[PBEsol] Sc2AlN3 (space group P-3m1): stiffness matrix element C33 = 484.0 GPa, stiffness matrix element C44 = 147.0 GPa
[rev-vdW-DF2] ZrSSe (space group P3m1, trigonal), keeping the SnSSe lattice: stiffness matrix element C33 = 34.98 GPa, stiffness matrix element C44 = 11.43 GPa
[PBEsol] trigonal Se (space group P3121) (remark: doubtful: it relaxed to a cell whose proportions differ from the given one's by over 8%): stiffness matrix element C33 = 103.7 GPa, stiffness matrix element C44 = 38.69 GPa, Hill-averaged Poisson ratio = 0.225 [experiment: C33 = 74.1 GPa, C44 = 14.9 GPa (hexagonal, single crystal, 300 K), Poisson's ratio = 0.27 (from measured elastic constants, ultrasonic)]
[PBEsol+D3] Cu5ClBr4 (space group I4/mmm): stiffness matrix element C33 = 122.5 GPa, stiffness matrix element C44 = 15.01 GPa, Hill-averaged Poisson ratio = 0.372, longitudinal sound velocity v_l (polycrystalline) = 4.040 km s⁻¹, aggregate shear-wave velocity V_S = 1.826 km s⁻¹, Debye temperature from elastic constants = 235.3 K
[r²SCAN] AlB2-type HfB2 (space group P6/mmm, hexagonal): stiffness matrix element C33 = 474.5 GPa, stiffness matrix element C44 = 275.2 GPa, Hill-averaged Poisson ratio = 0.129, longitudinal sound velocity v_l (polycrystalline) = 7.342 km s⁻¹, aggregate shear-wave velocity V_S = 4.791 km s⁻¹, Debye temperature from elastic constants = 729.2 K [experiment: Poisson's ratio = 0.12 (polycrystal), Debye temperature = 499 K (calorimetric, low temperature, acoustic modes only convention, low-temperature heat capacity)]
[PBE] rutile HfO2: stiffness matrix element C33 = 466.4 GPa, stiffness matrix element C44 = 104.2 GPa, Hill-averaged Poisson ratio = 0.289 [experiment: HfO2 (phase not stated): Poisson's ratio = 0.2]
[PBEsol] La2O3 (space group P-3m1, trigonal), keeping the Y2O3 lattice: stiffness matrix element C33 = 236.2 GPa, stiffness matrix element C44 = 106.2 GPa, Hill-averaged Poisson ratio = 0.382, longitudinal sound velocity v_l (polycrystalline) = 6.460 km s⁻¹, aggregate shear-wave velocity V_S = 2.828 km s⁻¹, Debye temperature from elastic constants = 401.8 K
[GFN1-xTB (tight binding)] 2H-WSSe (space group P63mc): stiffness matrix element C33 = 88.19 GPa, stiffness matrix element C44 = 15.04 GPa
[r²SCAN] InBPSb (space group R3m, rhombohedral): stiffness matrix element C33 = 189.2 GPa, stiffness matrix element C44 = 40.46 GPa, Hill-averaged Poisson ratio = 0.235, empirically predicted hardness H_V = 7.470 GPa, longitudinal sound velocity v_l (polycrystalline) = 5.204 km s⁻¹, aggregate shear-wave velocity V_S = 3.063 km s⁻¹
[PBE] ordered Cd0.5Zn0.5S (space group P3m1, trigonal): stiffness matrix element C33 = 110.3 GPa, stiffness matrix element C44 = 19.22 GPa, Hill-averaged Poisson ratio = 0.333, longitudinal sound velocity v_l (polycrystalline) = 4.519 km s⁻¹, aggregate shear-wave velocity V_S = 2.262 km s⁻¹, Debye temperature from elastic constants = 264.8 K
[PBEsol] ordered CuIn0.5Al0.5O2 (space group P-3m1, trigonal): stiffness matrix element C33 = 441.8 GPa, stiffness matrix element C44 = 25.51 GPa, Hill-averaged Poisson ratio = 0.354, longitudinal sound velocity v_l (polycrystalline) = 6.095 km s⁻¹, aggregate shear-wave velocity V_S = 2.900 km s⁻¹, Debye temperature from elastic constants = 428.1 K
[PBE] ordered Mg0.25Cd0.75Se0.5Te0.5 (space group P3m1, trigonal): stiffness matrix element C33 = 63.73 GPa, stiffness matrix element C44 = 11.83 GPa, Hill-averaged Poisson ratio = 0.343, longitudinal sound velocity v_l (polycrystalline) = 3.394 km s⁻¹, aggregate shear-wave velocity V_S = 1.659 km s⁻¹, Debye temperature from elastic constants = 174.2 K